Simulation summary

Within SCAN, β-NaFeO2-type zinc germanium nitride is found to have a volume per atom of 11.3 A^3/atom. In the lab, it shows a volume of 11.40 Å³/atom (diffraction).
Within SCAN, Mo2BC (Cmcm) is found to have a K0 of 339 GPa.
α-samarium (R-3m, rhombohedral) was studied in r²SCANh (remark: in its own antiferromagnetic order; 4f moments left out), where its net magnetic moment μ equals 0.00 μ_B/atom.
Within AFQMC, rutile GeO2 (P42/mnm) (on the r2SCAN structure) (remark: in a supercell of 12 atoms, carried to the infinite crystal by the RPA) is found to have a volume per atom of 9.3 A^3/atom. In the lab, it shows a volume of 9.26 Å³/atom (diffraction).
Within vdW-DF3-opt2, Zn2MoO4(SeO3) (P21, monoclinic) is found to have a cell length a of 5.157 Å, a cell parameter along the b axis of 8.309 Å, a unit-cell edge length c of 7.242 Å and a lattice parameter β of 99.02 deg.
Within AM05, PbCu2O2 (C2/c) is found to have a computed energy gap of 0.53 eV. Experiment gives it a band gap of 1.7 eV (powder, optical measurement).
Within DFT (LDA), tetragonal sodium thioantimonate (P-421c, tetragonal) (remark: the highest of several in any direction) is found to have a LO phonon frequency at Γ of 391 cm⁻¹.
Within G0W0 from HSE06, Tl2Hg3Se4 (C2/c, monoclinic) (geometry: r2SCAN-rVV10) is found to have a computed energy gap of 2.06 eV. Experimentally, it has an optical gap of 1.57 eV (at an unstated temperature).
YAlO3 (Pnma) was studied in hybrid DFT (HSE06), where its computed energy gap equals 7.44 eV.
MgFe2O4 (Imma) was studied in r²SCANh, where its E_f equals -2.19 eV/atom. In the lab, MgFe2O4 (Fd-3m) shows a formation enthalpy of -1427.7 kJ/mol (298 K).
Within optB88-vdW, Ag2In2GeSe6 (Cc, monoclinic) is found to have a cell length a of 12.902 Å, a cell parameter along the b axis of 7.613 Å, a unit-cell edge length c of 12.840 Å and a lattice parameter β of 109.87 deg. In the lab, it shows a = 12.692, b = 7.492, c = 12.644 Å (on the paper's own axes).
Within r²SCAN+D4, rock-salt sodium bromide (Fm-3m, cubic) is found to have a TO phonon frequency at Γ of 143 cm⁻¹. When NaBr (Fm-3m) is measured, the zone-centre TO phonon is 135 cm⁻¹ (far-infrared spectroscopy).
Within rev-vdW-DF2, cubic niobium-tin is found to have an E_f of -0.18 eV/atom. Experiment gives NbSn0.3333 (alloy, Pm-3n) a formation enthalpy of -21.59 kJ/mol, or -0.1678 eV/atom (298 K, Knudsen effusion mass spectrometry at high temperature).
C12A7 (I-4, tetragonal) was studied in DFT (PBEsol) (remark: without LO-TO splitting), where its highest Γ-point phonon frequency equals 910 cm⁻¹.
Within DFT (PBEsol), rutile manganese(II) fluoride is found to have an isotropic shear modulus of 27.5 GPa, an isotropic modulus of elasticity E of 75.3 GPa, an isotropic transverse contraction ratio of 0.367, a second-order elastic constant C11 of 106 GPa, a second-order elastic constant C12 of 85.7 GPa and a second-order elastic constant C13 of 78.4 GPa. Experimentally, MnF2 (P42/mnm) has a shear modulus of 31.65 GPa (rutile, 300 K, Hill average of single-crystal constants, pulse ultrasonic), a Poisson's ratio of 0.343 (rutile, 298 K, Hill average from single-crystal elastic constants, resonance), a C11 of 105 GPa (single crystal, 200 K, ultrasonic velocity), a C12 of 82 GPa (single crystal, 200 K, ultrasonic velocity) and a C13 of 70.9 GPa (295 K, average of earlier room-temperature measurements).
sellaite (magnesium fluoride) was studied in DFT (r2SCAN), where its volume per atom equals 10.8 A^3/atom. In the lab, MgF2 (P42/mnm) shows a volume of 10.88 Å³/atom (diffraction).
Within revPBE+D3, cotunnite (PbCl2) (Pnma) is found to have a volume per atom of 26.2 A^3/atom. Experiment gives it a volume of 25.91 Å³/atom (diffraction).
monoclinic cerium phosphate was studied in MS2, where its net magnetic moment μ equals 0.17 μ_B/atom.
Within vdW-DF2, rutile-type ruthenium dioxide is found to have a volume per atom of 11.3 A^3/atom. Experiment gives RuO2 (P42/mnm) a volume of 10.45 Å³/atom (diffraction).
X2 phase yttrium orthosilicate was studied in DFT (LDA), where its volume per atom equals 12.8 A^3/atom. In experiments on Y2SiO5 (C2/c), the volume is 13.32 Å³/atom (diffraction).
zinc-blende CuCl (F-43m) was studied in AM05, where its isotropic shear modulus equals 12.6 GPa, its isotropic modulus of elasticity E equals 35.1 GPa, its isotropic transverse contraction ratio equals 0.397, its second-order elastic constant C11 equals 66.8 GPa, its second-order elastic constant C12 equals 52.1 GPa and its second-order elastic constant C13 equals 52.1 GPa. As measured, it has a shear modulus of 8.9 GPa, a Young's modulus of 24.8 GPa, a Poisson's ratio of 0.396 (zincblende, Hill average from single-crystal stiffnesses, ultrasonic pulse), a C11 of 47 GPa (sphalerite, 300 K) and a C12 of 36.2 GPa (sphalerite, 300 K).
scheelite-type lead tungstate was studied in r²SCAN0, where its second-order elastic constant C33 equals 104 GPa, its second-order elastic constant C44 equals 26.4 GPa and its second-order elastic constant C66 equals 41.9 GPa.
AuBe5-type ZrNi5 was studied in revPBE+D3, where its E_f equals -0.33 eV/atom. In the lab, it shows a formation enthalpy of -210 kJ/mol.
Within r²SCANh, titanium nitride (remark: the same as its TO mode, since it is a metal in this method) is found to have a LO phonon frequency at Γ of 536 cm⁻¹.